How well do first-principles methods describe C3H5NS2 (P-1)?

### Volume
| source | value | notes |
|---|---|---|
| r2SCAN+rVV10 | 10.8 Å³/atom | calculated |
| rVV10 | 10.98 Å³/atom | calculated |
| HSE06+D3 | 11.46 Å³/atom | calculated |
| MACE-MPA-0+D3(BJ) (machine-learned potential) | 11.45 Å³/atom | calculated |
| r2SCAN+D3(BJ) | 10.93 Å³/atom | calculated |
| experiment | 11.34 Å³/atom | 120 K, diffraction |